Calculated properties

Calculations on a sheet of 2H-NbS2 (P63/mmc) (2 layers) with PBE+D3(BJ) yield an electron work function of 6.07 eV.
With DFT (LDA), we obtain for a 2D sheet of LuTaS₂Se₂ (Pm, No. 6) (1-layer) an electron work function of 5.94 eV.
With DFT (LDA), we obtain for a 2D sheet of hexagonal graphite (C) (3-layer slab) an electron work function of 4.51 eV. Experiment gives C (graphene, P63/mmc) a work function of 4.34 eV (monolayer, film).
With DFT-PBE, we obtain for the (110) surface of FeCoNi2 (Pmmm) (8.0 Å film) an electron work function of 5.08 eV.
Calculations on the (001) surface of LaB12 (Fm-3m) (7.6 Å film) with PBE+D3 yield an electron work function of 4.74 eV.
Calculations on the (010) AuCuSn₈ surface (C222, No. 21) (slab thickness = 11.6 Å) with DFT-r2SCAN yield an electron work function of 4.12 eV.
Calculations on the (010) ordered In₀.₅Al₀.₅Bi surface (Amm2, No. 38) (slab thickness = 12.1 Å) with DFT-r2SCAN yield an electron work function of 4.28 eV.
With r²SCAN+rVV10, we obtain for the (110) surface of Cr2In (I4/mmm) (6.4 Å film) an electron work function of 4.67 eV.